DFT results

## monoclinic Cu2In2SSe3 in C2, No. 5, +4.5% (100) biaxial strain
PET-MAD-S 1.6 (machine-learned potential) results
cell volume per atom: 24.2 Å^3/atom

## tetragonal MgSn5O6 in P4mm, No. 99
r²SCAN+D3(BJ) results
formation energy per atom: -1.60 eV per atom

## orthorhombic WMoTe4 in Pmn21, No. 31, +1% (001) biaxial strain
PBE+D3(BJ) results
remark: doubtful: the cells may differ in a second way, such as a distortion that only some of them made, so their differences needn't come from the stated change
electronic DOS in a window of about ±0.4 eV centered on the Fermi energy: 0.343 states/eV per atom
strain energy: 3.083 meV/atom
average in-plane stress (σ_xx + σ_yy)/2 (tensile > 0): 1.550 GPa

## cubic perovskite SrZrO3
PBE results
cell volume per atom: 14.6 Å^3/atom
experimental value: SrZrO3 (Pnma): volume = 13.79 Å³/atom (diffraction)

## monoclinic CsRbCl8 in Pc, No. 7
HSE06@PBE results
calculated minimum direct band gap: 3.853 eV

## cubic Sr2GaSbO6 in Fm-3m, No. 225, (110)-plane biaxial strain: +2%, cell clamped out of plane
HSE06@PBE results
calculated minimum direct band gap: 2.273 eV

## Ge2SbGaTe5 in P3m1, +0.8% biaxial strain in the (0001) plane
rev-vdW-DF2 results
electronic DOS in a window of about ±0.2 eV centered on the Fermi energy: 0.278 states/eV per atom
strain energy: 0.658 meV/atom
average in-plane stress (σ_xx + σ_yy)/2 (tensile > 0): 0.513 GPa

## rhombohedral PbSi5N8 in R-3m, No. 166, +1.5% (0001) biaxial strain
PBEsol results
lattice strain perpendicular to the (0001) planes: -0.573 %

## tetragonal CuGaI4 in I-4, No. 82, +2.25% (001) biaxial strain
PET-OMAD-S (machine-learned potential) results
cell volume per atom: 36.1 Å^3/atom
experimental value: unstrained CuGaI4 (I-4): volume = 35.91 Å³/atom (diffraction)

## orthorhombic CaCdAsI in Pmm2, No. 25
PBEsol results
remark: doubtful
hole effective mass (harmonic mean over directions): 1.819 m_0

## Ga2AsSb in P-4m2, at 2 GPa
PBE results
lattice constant a: 5.262 Å
unit cell dimension c: 3.051 Å
volumetric mass density: 6.605 g/cc
nearest-neighbor distance averaged over all atoms: 2.716 Å
minimum first-shell distance around Sb: 2.818 Å
longest Sb bond length in the first coordination shell: 3.331 Å

## WVO4 in Cmmm, +2% biaxial strain in the (001) plane, other dimensions held
r²SCAN+rVV10 results
electronic DOS in a window of about ±0.2 eV centered on the Fermi energy: 0.549 states/eV per atom

## rock-salt SnSb in Fm-3m, +1% uniaxial strain along [001]
LDA results
cell volume per atom: 27.7 Å^3/atom
experimental value: unstrained SnSb (Fm-3m): volume = 28.79 Å³/atom (diffraction)

## BaCaHf2O6 in P4/mmm
PBE results
cell volume per atom: 14.3 Å^3/atom

## trigonal ScGe2SbTe5 in P3m1, No. 156, (0001)-plane biaxial strain: +3%, cell clamped out of plane
rev-vdW-DF2 results
nearest-neighbor distance averaged over all atoms: 2.977 Å
minimum first-shell distance around Te: 2.914 Å
longest Te bond length in the first coordination shell: 3.292 Å

## rhombohedral InGaAl2Se6 in R3, No. 146
SevenNet-l3i5 (machine-learned potential) results
G_Hill: 10.70 GPa
E_VRH: 30.18 GPa
elastic modulus C11: 93.35 GPa
elastic modulus C12: 59.21 GPa
elastic modulus C13: 30.46 GPa
elastic modulus C33: 85.01 GPa

## monoclinic CsH2SbO4 in P21, No. 4, -2.25% (001) biaxial strain
MACE-MPA-0 (machine-learned potential) results
cell volume per atom: 18.2 Å^3/atom

## alpha-Si3N4
PBEsol results
calculated minimum direct band gap: 4.545 eV
experimental value: optical gap = 5.6 eV (powder, diffuse reflectance edge)

## tetragonal Ga2CuIn in P4/mmm, No. 123
MACE-MPA-0 (machine-learned potential) results
remark: doubtful: it relaxed to a cell whose proportions differ from the given one's by over 8%
formation energy per atom: 0.12 eV per atom

## MgNiFe4O8 in R3m, +3.38% shear strain between [11-20] and [0001]
WC results
calculated VBM–CBM gap: 0.00 eV
experimental value: MgNiFe4O8 (alloy, Fd-3m): band gap = 1.85 eV (nanostructure, diffuse reflectance)

## cubic AlIn3P4 in P-43m, No. 215
WC results
calculated VBM–CBM gap: 1.16 eV
experimental value: AlIn3P4 (alloy, P63mc): band gap = 2.05 eV (nanostructure, 300 K, cathodoluminescence)

## monoclinic Pt8GeSi3 in P2/m, No. 10, +1% (001) biaxial strain
PET-OMAD-S (machine-learned potential) results
strain energy: 2.666 meV/atom
average in-plane stress (σ_xx + σ_yy)/2 (tensile > 0): 2.707 GPa

## orthorhombic Hg2CrGe2 in Imm2, No. 44
BLYP results
net magnetization: 0.84 Bohr magnetons per atom

## high cristobalite (SiO2)
r²SCANh results
calculated minimum direct band gap: 6.850 eV
experimental value: SiO2 (P42/mnm): optical gap = 8.75 eV (single crystal, 290 K, optical absorption threshold)